Computed values

| Compound | Symmetry | System | measured | Functional | Remark | Result |
|---|---|---|---|---|---|---|
| tetragonal ordered BeSn₀.₅Ge₀.₅P₂ | I-4, No. 82 | temperature: 300 | - | Boltzmann equation in r2SCAN | - | orientationally averaged κ_lat at 300 K from r2SCAN 39.6 W/m-K; lattice contribution to the thermal conductivity along the least conducting axis at 300 K, calculated by solving the BTE with the r²SCAN functional 35.73 W/m-K; ratio of κL in the most conductive direction to that in the least conductive at 300 K (Boltzmann transport, r²SCAN) 1.16; mean phonon Γ/ω at 300 K (r2SCAN BTE) 0.26 %; wave-like tunneling fraction of the lattice thermal conductivity at 300 K from the Boltzmann transport equation with r2SCAN 0.15 % |
| orthorhombic Sr₂Fe₂O₅ | Pbam, No. 55 | temperature: 300 | - | Boltzmann equation in r2SCAN | without scattering by spins | orientationally averaged κ_lat at 300 K from r2SCAN 4.42 W/m-K; lattice contribution to the thermal conductivity along the least conducting axis at 300 K, calculated by solving the BTE with the r²SCAN functional 4.01 W/m-K; ratio of κL in the most conductive direction to that in the least conductive at 300 K (Boltzmann transport, r²SCAN) 1.17 |
| calcite-type AlBO₃ | - | temperature: 300 | - | Boltzmann equation in r2SCAN | - | orientationally averaged κ_lat at 300 K from r2SCAN 44.3 W/m-K; lattice contribution to the thermal conductivity along the least conducting axis at 300 K, calculated by solving the BTE with the r²SCAN functional 42.53 W/m-K; ratio of κL in the most conductive direction to that in the least conductive at 300 K (Boltzmann transport, r²SCAN) 1.06; mean phonon Γ/ω at 300 K (r2SCAN BTE) 0.55 %; wave-like tunneling fraction of the lattice thermal conductivity at 300 K from the Boltzmann transport equation with r2SCAN 1.03 % |
| cubic LiLuFeH₆ | F-43m, No. 216 | temperature: 300 | - | Boltzmann equation in r2SCAN | - | orientationally averaged κ_lat at 300 K from r2SCAN 6.15 W/m-K; lattice contribution to the thermal conductivity along the least conducting axis at 300 K, calculated by solving the BTE with the r²SCAN functional 6.15 W/m-K; ratio of κL in the most conductive direction to that in the least conductive at 300 K (Boltzmann transport, r²SCAN) 1.00; average frequency-normalised phonon broadening at 300 K at the r2SCAN level 3.3 %; wave-like tunneling fraction of the lattice thermal conductivity at 300 K from the Boltzmann transport equation with r2SCAN 3.00 % |
| tetragonal PtSe | P4₂/m, No. 84 | temperature: 300 | - | Boltzmann equation in r2SCAN | - | orientationally averaged κ_lat at 300 K from r2SCAN 17.3 W/m-K; lattice contribution to the thermal conductivity along the least conducting axis at 300 K, calculated by solving the BTE with the r²SCAN functional 15.14 W/m-K; ratio of κL in the most conductive direction to that in the least conductive at 300 K (Boltzmann transport, r²SCAN) 1.21; mean phonon Γ/ω at 300 K (r2SCAN BTE) 0.40 %; wave-like tunneling fraction of the lattice thermal conductivity at 300 K from the Boltzmann transport equation with r2SCAN 0.70 % |
| rhombohedral ordered Cd₀.₂Zn₀.₈S | R3m, No. 160 | temperature: 300 | - | Boltzmann equation in r2SCAN | - | orientationally averaged κ_lat at 300 K from r2SCAN 10.8 W/m-K; lattice contribution to the thermal conductivity along the least conducting axis at 300 K, calculated by solving the BTE with the r²SCAN functional 8.35 W/m-K; ratio of κL in the most conductive direction to that in the least conductive at 300 K (Boltzmann transport, r²SCAN) 1.44; mean phonon Γ/ω at 300 K (r2SCAN BTE) 1.86 %; wave-like tunneling fraction of the lattice thermal conductivity at 300 K from the Boltzmann transport equation with r2SCAN 1.37 % |
| Ni5Al6O14 | C2/m | temperature: 300 | - | Boltzmann equation in r2SCAN | without scattering by spins | orientationally averaged κ_lat at 300 K from r2SCAN 15.0 W/m-K; lattice contribution to the thermal conductivity along the least conducting axis at 300 K, calculated by solving the BTE with the r²SCAN functional 9.66 W/m-K; ratio of κL in the most conductive direction to that in the least conductive at 300 K (Boltzmann transport, r²SCAN) 2.26 |
| orthorhombic ScOF | Pmn2₁, No. 31 | temperature: 300 | - | Boltzmann equation in r2SCAN | - | orientationally averaged κ_lat at 300 K from r2SCAN 8.4 W/m-K; lattice contribution to the thermal conductivity along the least conducting axis at 300 K, calculated by solving the BTE with the r²SCAN functional 5.77 W/m-K; ratio of κL in the most conductive direction to that in the least conductive at 300 K (Boltzmann transport, r²SCAN) 1.76; mean phonon Γ/ω at 300 K (r2SCAN BTE) 2.43 %; wave-like tunneling fraction of the lattice thermal conductivity at 300 K from the Boltzmann transport equation with r2SCAN 4.90 % |
| tetragonal Al₂GeSe | I-42d, No. 122 | temperature: 300 | - | Boltzmann equation in r2SCAN | - | orientationally averaged κ_lat at 300 K from r2SCAN 22.6 W/m-K; lattice contribution to the thermal conductivity along the least conducting axis at 300 K, calculated by solving the BTE with the r²SCAN functional 21.68 W/m-K; ratio of κL in the most conductive direction to that in the least conductive at 300 K (Boltzmann transport, r²SCAN) 1.06; mean phonon Γ/ω at 300 K (r2SCAN BTE) 0.80 %; wave-like tunneling fraction of the lattice thermal conductivity at 300 K from the Boltzmann transport equation with r2SCAN 1.00 % |
| CuAu-ordered Ga₀.₅Al₀.₅N | P-4m2, No. 115 | temperature: 300 | - | Boltzmann equation in r2SCAN | - | orientationally averaged κ_lat at 300 K from r2SCAN 145.1 W/m-K; lattice contribution to the thermal conductivity along the least conducting axis at 300 K, calculated by solving the BTE with the r²SCAN functional 118.51 W/m-K; ratio of κL in the most conductive direction to that in the least conductive at 300 K (Boltzmann transport, r²SCAN) 1.34; mean phonon Γ/ω at 300 K (r2SCAN BTE) 0.33 %; wave-like tunneling fraction of the lattice thermal conductivity at 300 K from the Boltzmann transport equation with r2SCAN 0.04 % |
| chalcopyrite BeSiN₂ | - | temperature: 300 | - | Boltzmann equation in r2SCAN | - | orientationally averaged κ_lat at 300 K from r2SCAN 179.4 W/m-K; lattice contribution to the thermal conductivity along the least conducting axis at 300 K, calculated by solving the BTE with the r²SCAN functional 166.56 W/m-K; ratio of κL in the most conductive direction to that in the least conductive at 300 K (Boltzmann transport, r²SCAN) 1.23; mean phonon Γ/ω at 300 K (r2SCAN BTE) 0.15 %; wave-like tunneling fraction of the lattice thermal conductivity at 300 K from the Boltzmann transport equation with r2SCAN 0.35 % |
| orthorhombic ScBO₃ | Cmcm, No. 63 | temperature: 300 | ScBO3 (R-3c): thermal conductivity 23 W/(m K) (along c, 300 K, absolute steady-state longitudinal heat flow) | Boltzmann equation in r2SCAN | - | orientationally averaged κ_lat at 300 K from r2SCAN 18.2 W/m-K; lattice contribution to the thermal conductivity along the least conducting axis at 300 K, calculated by solving the BTE with the r²SCAN functional 13.44 W/m-K; ratio of κL in the most conductive direction to that in the least conductive at 300 K (Boltzmann transport, r²SCAN) 1.76; mean phonon Γ/ω at 300 K (r2SCAN BTE) 1.35 %; wave-like tunneling fraction of the lattice thermal conductivity at 300 K from the Boltzmann transport equation with r2SCAN 1.63 % |